| compound | space group | system | experimental value | method | remark | net magnetic moment [μB per atom] |
|---|---|---|---|---|---|---|
| F6ReZn | No. 148 | (11-20) face, 7.8 Å film | - | HISS | - | 0.4 |
| FeMn2Ni2Pd | No. 99 | - | - | DFT-PBEsol | - | 2.0 |
| AgCo3Cu2 | No. 6 | - | - | r2SCAN+rVV10 | - | 0.9 |
| CoPdPt4 | No. 123 | - | - | DFT-r2SCAN | - | 0.7 |
| Fe2MoPt3 | No. 123 | - | - | DFT (LDA) | - | 1.1 |
| Cr2FeSe4 | No. 12 | (110) face, 6.8 Å film | - | DFT-PBEsol | - | 1.0 |
| BaIrO6Pd | No. 149 | (11-20) face, 7.8 Å film | - | DFT-PBEsol | - | 0.0 |
| CaIrO3 | R-3 | (0001) surface, 14.5 Å film | - | DFT-r2SCAN | - | 0.2 |
| CuFe4Rh5 | No. 123 | (101) face, 5.8 Å film | - | DFT-PBEsol | - | 1.7 |
| CoLaOP | No. 129 | (100) face, 9.7 Å film | - | MS0 | - | 0.0 |
| Fe2MnNi2Pd | - | film with its surfaces parallel to the (110) planes, about 7 Å thick, with Pt for the outermost Mn | - | DFT-r2SCAN | - | 1.7 |
| ScTiIr | - | (001) film, about 8 Å thick (on the ordered crystal's own axes), with La for the outermost Sc | - | HSEsol | - | 0.3 |
| Fe2RhTi | - | film with its surfaces parallel to the (110) planes, about 8 Å thick | - | PBEsol+SOC | doubtful | 1.1 |
| Fe4NiPt4 | No. 139 | - | - | DFT (LDA) | - | 1.5 |
| B2Fe5 | No. 65 | - | - | DFT-HSE06 | - | 1.9 |
| AgF6NiRb2 | No. 225 | - | - | DFT-r2SCAN | - | 0.1 |
| GdVO4 | I41/amd | - | - | PBE0 | - | 1.2 |
| Fe2MnNi3 | No. 12 | (100) face, 11.1 Å film | - | DFT-PBEsol | doubtful: the cells may be in different spin or electronic states, so their differences needn't come from the stated change | 1.2 |
| NbNi8 | No. 139 | (100) face, 15.0 Å film | - | DFT-r2SCAN | - | 0.3 |
| Ag3CoCu2 | No. 12 | (100) face, 8.2 Å film | - | HSE12 | - | 0.3 |
| IrNi3 | P4/mmm | (110) surface, 11.0 Å film | - | r2SCAN+rVV10 | - | 0.8 |
| O6Ti3V | No. 146 | - | - | DFT-r2SCAN | - | 0.1 |
| BaMnPF | P4/nmm | (100) surface, 3.9 Å film | - | DFT-HSE06 | - | 1.1 |
| Ga5Mn2 | No. 127 | - | saturation moment per atom = 0.3871 μB (magnetisation measurement) | DFT (LDA) | - | 0.6 |